Simulation summary

r2SCAN+rVV10 gives a two-dimensional (2D) nanosheet of ordered W0.5Mo0.5Se0.5Te1.5 in P21/m (1L nanosheet) a calculated minimum direct energy gap of 1.279 eV.
HSE06@PBE gives the (10-11) surface of ilmenite-type LiNbO3 in R-3 (17.3 Å film) a calculated minimum direct energy gap of 5.603 eV. Experiment gives bulk LiNbO3 (R3c) a smallest direct gap of 4.0 eV (single crystal, 298 K, direct transition).
PBE0@PBE gives the (11-20) surface of CdZnTe2 in R3m (4.5 Å film) a calculated minimum direct energy gap of 3.552 eV.
HSE06@PBE predicts that a two-dimensional (2D) nanosheet of ordered WS0.5Se1.5 in P2/m (2-layer stack) has a calculated minimum direct energy gap of 1.859 eV.
LDA predicts that a two-dimensional (2D) nanosheet of B3P2N in Cmcm (2-layer stack) has a calculated minimum direct energy gap of 0.191 eV.
PBEsol predicts that the (001) surface of BaGeO3 in P212121 (19.3 Å film) has a calculated minimum direct energy gap of 3.473 eV.
PBEsol gives the YInTeSe(11-20) surface in R3m (6.3 Å slab) a calculated minimum direct energy gap of 1.277 eV.
HSE06 predicts that rocksalt cesium chloride in Fm-3m has a calculated minimum direct energy gap of 6.295 eV. Measurements on CsCl (Pm-3m) find a band gap of 8.1 eV.
r2SCAN+D3(BJ) predicts that a two-dimensional (2D) nanosheet of bismuth telluride chloride in P63mc (3-layer stack) has a calculated minimum direct energy gap of 0.575 eV. When BiTeCl (P63mc) is measured, the band gap is 0.77 eV (an absorption edge that doping may raise slightly, at 5 K, by infrared transmission, on thin flakes).
rSCAN gives the Si2GeN4(010) surface in P21/m (7.5 Å slab) a calculated minimum direct energy gap of 1.201 eV.
PBEsol+D3 gives CuPt-ordered Ga2PAs in R3m a calculated minimum direct energy gap of 0.999 eV. Experimentally, GaP0.5As0.5 (alloy, F-43m) has a smallest direct gap of 2.04 eV (polycrystal, 1e+17 carriers per cm³, 300 K, electroreflectance).
PBE+D3(BJ) predicts that a sheet of 3R-WS2 in R3m (5 layers) has a calculated minimum direct energy gap of 1.615 eV. As measured, bulk WS2 (3R, R3m) has a smallest direct gap of 2.06 eV (77 K, A exciton transition energy, exciton binding not added).